{"compound": "InGa₂B₂Bi₅", "space_group": "R3m", "method": "WC", "calculated band gap E_g [eV]": 0.00}
{"compound": "MgScGaO₄", "space_group": "Imma", "method": "GW (G0W0 from HSE06)", "calculated band gap E_g [eV]": 5.86}
{"compound": "NaYOsH₆", "space_group": "F4̄3m", "method": "DFT-HSE06", "calculated band gap E_g [eV]": 4.09}
{"compound": "Cu2ZnSiO4", "space_group": "I-4", "method": "DFT-HSE06", "remark": "doubtful", "calculated band gap E_g [eV]": 1.24}
{"compound": "Cr3Ge", "space_group": "Pm-3n", "system": "-1.5% biaxial strain in the (111) plane", "method": "SCAN", "calculated band gap E_g [eV]": 0.00, "observed": "unstrained Cr3Ge (A15, Pm-3n): band gap = 0 eV (a metal, no gap)"}
{"compound": "LiGaSSe", "space_group": "I212121", "system": "-2% biaxial strain in the (010) plane", "method": "M11-L", "calculated band gap E_g [eV]": 2.88}
{"compound": "HfV₂Al₄", "space_group": "I4/mmm", "system": "in the HfV₂Ga₄ lattice", "method": "HSE03+SOC", "calculated band gap E_g [eV]": 0.00}
{"compound": "ordered K₀.₅Na₀.₅CuSe", "space_group": "P3̄m1", "system": "(0001)-plane biaxial strain: -1%", "method": "DFT-PBEsol", "remark": "doubtful: the gap is so narrow that the bands may be crossed or inverted", "calculated band gap E_g [eV]": 0.14}
{"compound": "Cu2AgAl3S6", "space_group": "C2", "method": "DFT-HSE06", "calculated band gap E_g [eV]": 2.63}
{"compound": "Ba₂CuSi", "space_group": "R3m", "system": "in the Ba₂PtSi lattice", "method": "DFT-HSE06", "calculated band gap E_g [eV]": 0.00}
{"compound": "Li₂TeO₃ (lithium tellurite)", "space_group": "P321", "method": "DFT-HSE06", "calculated band gap E_g [eV]": 3.93}
{"compound": "Ga₄Si", "space_group": "I4/m", "method": "HISS", "calculated band gap E_g [eV]": 0.00}
{"compound": "Pd5Tl", "space_group": "Cmmm", "method": "PBEsol+DMFT", "calculated band gap E_g [eV]": 0.00}
{"compound": "Ti2HfNi", "space_group": "P4/mmm", "method": "DFT-HSE06", "calculated band gap E_g [eV]": 0.00}
{"compound": "Sn2TiS2Se4", "space_group": "P-3m1", "system": "+1.5% biaxial strain in the (0001) plane", "method": "DFT (LDA)", "remark": "doubtful: the gap is so narrow that the bands may be crossed or inverted", "calculated band gap E_g [eV]": 0.12}
{"compound": "GeSi₂", "space_group": "P3̄m1", "system": "at 2 GPa", "method": "DFT-HSE06", "calculated band gap E_g [eV]": 1.08}
{"compound": "ordered Mg₀.₅Zn₀.₅S", "space_group": "Pmc2₁", "method": "AM05", "calculated band gap E_g [eV]": 2.71}
{"compound": "theta-tantalum nitride", "space_group": "P6̄m2", "method": "r²SCAN+rVV10", "calculated band gap E_g [eV]": 0.00, "observed": "TaN (ε, hexagonal B35): band gap = 0 eV (a metal, no gap)"}
{"compound": "B2 PdCu", "space_group": "Pm-3m", "method": "vdW-DF3-opt2", "calculated band gap E_g [eV]": 0.00, "observed": "band gap = 0 eV (metallic, no gap)"}
{"compound": "La4SnSe3", "space_group": "I4/mmm", "method": "HISS", "calculated band gap E_g [eV]": 0.00}
{"compound": "BSi₂P", "space_group": "I4̄2d", "system": "in the BSi₂As lattice", "method": "DFT-PBEsol", "calculated band gap E_g [eV]": 0.34}
{"compound": "wolframite-type nickel molybdate", "system": "uniaxial strain ε = +2.4% along [100]", "method": "DFT-r2SCAN", "remark": "not the ground state", "calculated band gap E_g [eV]": 1.39, "observed": "unstrained NiMoO4 (P2/c): band gap = 1.7 eV (polycrystal, 295 K, optical reflectance edge)"}
{"compound": "YVO4", "space_group": "Cmcm", "method": "DFT-HSE06", "calculated band gap E_g [eV]": 4.83, "observed": "YVO4 (zircon, I41/amd): band gap = 3.8 eV (single crystal, optical absorption and reflectance)"}
{"compound": "CsTiO₆I", "space_group": "P312", "system": "(0001)-plane biaxial strain: -2%", "method": "PBEsol+DMFT", "calculated band gap E_g [eV]": 3.50}